Calculated properties

According to PET-OMat-S (machine-learned potential), NaTl2TaSe4 (sodium thallium tantalum selenide) (I-42m, #121) has a formation energy of -0.7 eV/atom. At the SCAN0 level, Ag2Bi2ZrO4Se2 (I4/mmm, #139) shows a theoretical lowest direct band-gap energy E_dir of 2.847 eV. At the optPBE-vdW level, PdTa2Se6 (palladium tantalum selenide) (C2/m, #12) (remark: doubtful: it includes the strain energy of another functional's geometry) shows a formation energy of -0.6 eV/atom. At the GGA-PBEsol level, Ba3SrNi2As2O12 (P-4m2) shows a refractive index at 589 nm of 1.227, a k (589 nm) of 1.967, a refractive index at 193 nm of 2.240 and a k (193 nm) of 0.263. At the HSE level, Ni2Fe2Co2Pd (Pm) (Pm order with 42% unlike pairs) (remark: doubtful: it includes the strain energy of another functional's geometry) shows a formation energy of -0.1 eV/atom. According to r²SCAN, Mg2NiGaO6 (R3) has a magnetic moment of 0.1 μB/atom. According to GGA-PBEsol, GaB4AsSb4 (R3m) has a volume of 19 Å^3/atom. According to r²SCAN, O'3-NaNiO2 (under biaxial strain of +1.5% in the (001) plane) has a largest Na–ligand distance in the first coordination shell of 2.355 Å and a lattice strain perpendicular to the (001) planes of -0.890 %. At the SOGGA level, RbZn2Br5 (rubidium zinc bromide) (C2, #5) (same cell size and shape as RbZn2I5) shows a conduction-band effective mass of 0.41 m₀. At the mBEEF level, InMnVF6 (indium manganese vanadium fluoride) (P312, #149) shows a magnetic moment of 0.8 μB/atom. According to PET-OMat-S (machine-learned potential), Cu2FeSnS4 (copper iron tin sulfide) (Fmm2, #42) has a volume of 20 Å^3/atom. In experiments on Cu2FeSnS4 (P-42m), the volume is 19.84 Å³/atom (diffraction). At the r²SCAN level, CdAuSb (cadmium gold antimonide) (P63mc, #186) shows a volume of 24 Å^3/atom.